Within DFT (r2SCAN), Sr2CuO2Br in R-3m (remark: without LO-TO splitting) is found to have a highest phonon wavenumber at q = 0 (without LO–TO splitting) of 646 1/cm.
Hf2GaC in No. 194 was studied in PET-OMAD-S (machine-learned potential) (remark: without LO-TO splitting), where its highest phonon wavenumber at q = 0 (without LO–TO splitting) equals 598 1/cm.
K2LaBiTe4 in P2/m was studied in DFT (PBEsol) (remark: without LO-TO splitting), where its highest phonon wavenumber at q = 0 (without LO–TO splitting) equals 142 1/cm.
CaLa2SnN in No. 123 was studied in DFT (PBEsol) (remark: without LO-TO splitting), where its highest phonon wavenumber at q = 0 (without LO–TO splitting) equals 300 1/cm.
Within PET-OMat-S (machine-learned potential), BaSrHgAs2 in No. 36 (in the BaSrHgP2 lattice) (remark: without LO-TO splitting) is found to have a highest phonon wavenumber at q = 0 (without LO–TO splitting) of 175 1/cm.
Within rVV10, SnCdSe2 in P63mc (on the lattice of SnZnSe2) (remark: without LO-TO splitting) is found to have a highest phonon wavenumber at q = 0 (without LO–TO splitting) of 234 1/cm.
Na2LiInI4 in No. 139 was studied in PET-OMat-S (machine-learned potential) (remark: without LO-TO splitting), where its highest phonon wavenumber at q = 0 (without LO–TO splitting) equals 247 1/cm.
CsRbSn2O3 in No. 166 (-0.8% (10-10) biaxial strain) was studied in DFT (LDA) (remark: without LO-TO splitting), where its highest phonon wavenumber at q = 0 (without LO–TO splitting) equals 679 1/cm.
Within optB88-vdW, VTaNbIr in F-43m (on the lattice of TiTaNbIr) (remark: without LO-TO splitting) is found to have a highest phonon wavenumber at q = 0 (without LO–TO splitting) of 212 1/cm.
TiAs2S6 in No. 146 (+0.75% (0001) biaxial strain) was studied in PET-OMAD-S+D3(BJ) (machine-learned potential) (remark: without LO-TO splitting), where its highest phonon wavenumber at q = 0 (without LO–TO splitting) equals 407 1/cm.
Within hybrid DFT (HSE06), FeCd2Ag in No. 123 (+1% (001) biaxial strain) (remark: doubtful; without LO-TO splitting) is found to have a highest phonon wavenumber at q = 0 (without LO–TO splitting) of 178 1/cm.
Within HISS, Sr2Cu in No. 58 (in the Sr2Au lattice) (remark: without LO-TO splitting) is found to have a highest phonon wavenumber at q = 0 (without LO–TO splitting) of 127 1/cm.
Within DFT (r2SCAN), Sc2HfO5 in No. 63 (remark: without LO-TO splitting) is found to have a highest phonon wavenumber at q = 0 (without LO–TO splitting) of 748 1/cm.
CsFeF6 in No. 166 was studied in PBEsol+U (remark: without LO-TO splitting), where its highest phonon wavenumber at q = 0 (without LO–TO splitting) equals 670 1/cm.
CdBe3SeTe3 in Amm2 was studied in DFT (PBEsol) (remark: without LO-TO splitting), where its highest phonon wavenumber at q = 0 (without LO–TO splitting) equals 507 1/cm.
GdIr2Ga2 in No. 139 was studied in MACE-MPA-0 (machine-learned potential) (remark: without LO-TO splitting), where its highest phonon wavenumber at q = 0 (without LO–TO splitting) equals 247 1/cm.
Within DFT (r2SCAN), NaGdSe2 in No. 166 (-1.6% (0001) biaxial strain) (remark: without LO-TO splitting) is found to have a highest phonon wavenumber at q = 0 (without LO–TO splitting) of 192 1/cm.
Within PET-OMat-S (machine-learned potential), LaNi3Cu2 in No. 191 (+1.2% (0001) biaxial strain) (remark: without LO-TO splitting) is found to have a highest phonon wavenumber at q = 0 (without LO–TO splitting) of 285 1/cm.
Within hybrid DFT (HSE06), ZnAl2O4 spinel in Fd-3m (-0.75% uniaxial strain along [110]) (remark: without LO-TO splitting) is found to have a highest phonon wavenumber at q = 0 (without LO–TO splitting) of 787 1/cm. Measurements on unstrained ZnAl2O4 (Fd-3m) find a highest zone-centre phonon of 758 cm⁻¹ (single crystal, Raman).
WPd2 in No. 71 (biaxially strained by +3% in the (001) plane, cell otherwise fixed) was studied in DFT (PBEsol) (remark: without LO-TO splitting), where its highest phonon wavenumber at q = 0 (without LO–TO splitting) equals 213 1/cm.
kesterite CuAgZnSnS4 was studied in PET-OMAD-S (machine-learned potential) (remark: without LO-TO splitting), where its highest phonon wavenumber at q = 0 (without LO–TO splitting) equals 326 1/cm.
ZnInSn in No. 129 was studied in PET-OMAD-S (machine-learned potential) (remark: without LO-TO splitting), where its highest phonon wavenumber at q = 0 (without LO–TO splitting) equals 151 1/cm.
NaBiF6 in No. 149 was studied in DFT (r2SCAN) (remark: without LO-TO splitting), where its highest phonon wavenumber at q = 0 (without LO–TO splitting) equals 561 1/cm.
ZrS2 in No. 12 was studied in DFT (r2SCAN) (remark: without LO-TO splitting), where its highest phonon wavenumber at q = 0 (without LO–TO splitting) equals 400 1/cm. Experimentally, ZrS2 (1T trigonal (phase I), P-3m1) has a highest zone-centre phonon of 332.7 cm⁻¹ (powder, Raman scattering).